With optB88-vdW, we obtain for In2Mg2Ba4Si3Ge (Fmm2, no. 42) (uniaxial [001] strain of -1%) a N(E) within ~0.4 eV of EF of 0.456 states/eV per atom.

With DFT-r2SCAN, we obtain for MoNb5C3N3 (P3m1, no. 156) (-0.75% (0001) biaxial strain) a N(E) within ~0.4 eV of EF of 0.397 states/eV per atom, an E_strained − E_unstrained of 2.716 meV/atom and a direction-averaged in-plane stress σip (positive for tension) of -5.244 GPa.

Calculations on δ′-niobium mononitride (P6_3/mmc, no. 194) with r²SCAN+rVV10 yield a N(E) within ~0.4 eV of EF of 0.296 states/eV per atom.

Calculations on Co7Zr4Ge6 (Im-3m, no. 229) (+3.6% biaxial strain parallel to (111), zero out-of-plane strain) with DFT-PBE yield a N(E) within ~0.4 eV of EF of 0.621 states/eV per atom, an E_strained − E_unstrained of 42.94 meV/atom and a direction-averaged in-plane stress σip (positive for tension) of 12.05 GPa.

With DFT-PBEsol, we obtain for Nb5Ta5Ge6 (Cm, no. 8) (applied [010]–[100] shear of +1.2%) a N(E) within ~0.4 eV of EF of 0.398 states/eV per atom, an E_strained − E_unstrained of 1.037 meV/atom and a τ_shear of 1.682 GPa.

Calculations on W3NbS4Te4 (Pm) with DFT (LDA) yield a N(E) within ~0.4 eV of EF of 0.380 states/eV per atom.

With DFT-PBEsol, we obtain for Na2PF (P3) a N(E) within ~0.4 eV of EF of 0.391 states/eV per atom.

With DFT-PBEsol, we obtain for Ti6TaZrSi8 (Pmm2, no. 25) (at a pressure of 12 GPa) a N(E) within ~0.4 eV of EF of 0.536 states/eV per atom.

Calculations on ReSn3S6Se2 (P3m1, no. 156) with vdW-DF-cx yield a N(E) within ~0.4 eV of EF of 0.283 states/eV per atom.

With r²SCAN+D3(BJ)+SOC, we obtain for ScBN2 (Cm, no. 8) a N(E) within ~0.4 eV of EF of 0.097 states/eV per atom.

With rev-vdW-DF2, we obtain for Ca3P2As4Cl4 (P3m1, no. 156) (cell parameters taken from Pb3P2As4Cl4) (remark: doubtful) a N(E) within ~0.4 eV of EF of 0.392 states/eV per atom.

Measurements on unstrained Ca2RuO4 (S-Pbca (insulating)) find an ordered moment of 1.3 μB (for Ru, neutron powder diffraction). With DFT-r2SCAN, we obtain for Ca2RuO4 (Cmce) (-1% biaxial strain in the (001) plane) a N(E) within ~0.4 eV of EF of 0.228 states/eV per atom, a spin polarisation of the electronic states near the Fermi level of -81.75 %, a maximum spin magnetic moment on a single atom of 1.452 Bohr magnetons, an E_strained − E_unstrained of 1.906 meV/atom and a direction-averaged in-plane stress σip (positive for tension) of -2.354 GPa.